Computed values

2H-tin disulfide by vdW-DF-C09 → elastic constant C33 37.13 GPa, elastic constant C44 15.67 GPa, Poisson's ratio (Hill average) 0.238; vs expt.: C33 39 GPa (2H (also labelled 1T), trigonal berndtite, single crystal, 295 K, rho*v_L^2 from time-domain Brillouin scattering velocity)
HfN2Nb (P4/mmm, tetragonal) by DFT (r2SCAN) → elastic constant C33 613.3 GPa, elastic constant C44 109.8 GPa, Poisson's ratio (Hill average) 0.285, longitudinal speed of sound in a polycrystal 6.762 km/s, transverse speed of sound in a polycrystal 3.708 km/s, elastic Debye temperature 549.4 K
bct Si (I4/mmm) by PW91 → elastic constant C33 182.4 GPa, elastic constant C44 50.59 GPa, Poisson's ratio (Hill average) 0.257, Vickers hardness (empirical estimate) 7.113 GPa, longitudinal speed of sound in a polycrystal 8.170 km/s, transverse speed of sound in a polycrystal 4.670 km/s; vs expt.: Si (Fd-3m): Poisson's ratio 0.28 (298 K), microindentation hardness 1150 kgf/mm², or 11.28 GPa, longitudinal speed of sound 9.2 km/s; Si (cubic, Fd-3m): transverse speed of sound 5.344 km/s (0 K)
C40 TaSi2 (P6422) by DFT (PBEsol) → elastic constant C33 488.4 GPa, elastic constant C44 141.7 GPa, Poisson's ratio (Hill average) 0.193, longitudinal speed of sound in a polycrystal 6.604 km/s, transverse speed of sound in a polycrystal 4.072 km/s, elastic Debye temperature 551.0 K; vs expt.: C33 476.7 GPa (at room temperature, by resonant ultrasound spectroscopy), C44 143.7 GPa (resonant ultrasound spectroscopy), Poisson's ratio 0.19 (295 K, resonant ultrasound spectroscopy), Debye temperature 552 K (from elastic constants, resonant ultrasound)
In2GaAlP4 (P-42m) by DFT (PBE) → elastic constant C33 104.1 GPa, elastic constant C44 49.94 GPa, Poisson's ratio (Hill average) 0.263, Vickers hardness (empirical estimate) 5.846 GPa, longitudinal speed of sound in a polycrystal 5.503 km/s, transverse speed of sound in a polycrystal 3.119 km/s
ordered AlP0.5As0.5 (P-4m2, tetragonal) by DFT (PBEsol) → elastic constant C33 117.1 GPa, elastic constant C44 54.76 GPa, Poisson's ratio (Hill average) 0.274, Vickers hardness (empirical estimate) 6.390 GPa, longitudinal speed of sound in a polycrystal 6.664 km/s, transverse speed of sound in a polycrystal 3.721 km/s
CP2W3 (R32, rhombohedral) by DFT (PBEsol) → elastic constant C33 553.8 GPa, elastic constant C44 198.2 GPa
SeTe2Zn3 (I-4m2, tetragonal) by DFT (r2SCAN) → elastic constant C33 75.67 GPa, elastic constant C44 36.18 GPa, Poisson's ratio (Hill average) 0.286, longitudinal speed of sound in a polycrystal 4.031 km/s, transverse speed of sound in a polycrystal 2.208 km/s, elastic Debye temperature 246.3 K
AlGaN4Y2 (P3m1, trigonal) by DFT (PBE) → elastic constant C33 188.6 GPa, elastic constant C44 32.19 GPa
Al2AsBi (P-4m2, tetragonal), on the lattice of Al2AsSb by DFT (PBE) → elastic constant C33 88.85 GPa, elastic constant C44 37.95 GPa, Poisson's ratio (Hill average) 0.292, longitudinal speed of sound in a polycrystal 4.414 km/s, transverse speed of sound in a polycrystal 2.392 km/s, elastic Debye temperature 265.9 K
Ba3Hf2O9Zr (P4/mmm, tetragonal) by DFT-LDA → elastic constant C33 370.7 GPa, elastic constant C44 93.89 GPa, Poisson's ratio (Hill average) 0.248, longitudinal speed of sound in a polycrystal 6.467 km/s, transverse speed of sound in a polycrystal 3.742 km/s, elastic Debye temperature 512.2 K
ordered Ge0.2Si0.8C (I-4m2, tetragonal), on the lattice of PbSi4C5 by GFN1-xTB (tight binding) → elastic constant C33 273.8 GPa, elastic constant C44 148.9 GPa, Poisson's ratio (Hill average) 0.174, longitudinal speed of sound in a polycrystal 9.671 km/s, transverse speed of sound in a polycrystal 6.074 km/s, elastic Debye temperature 863.2 K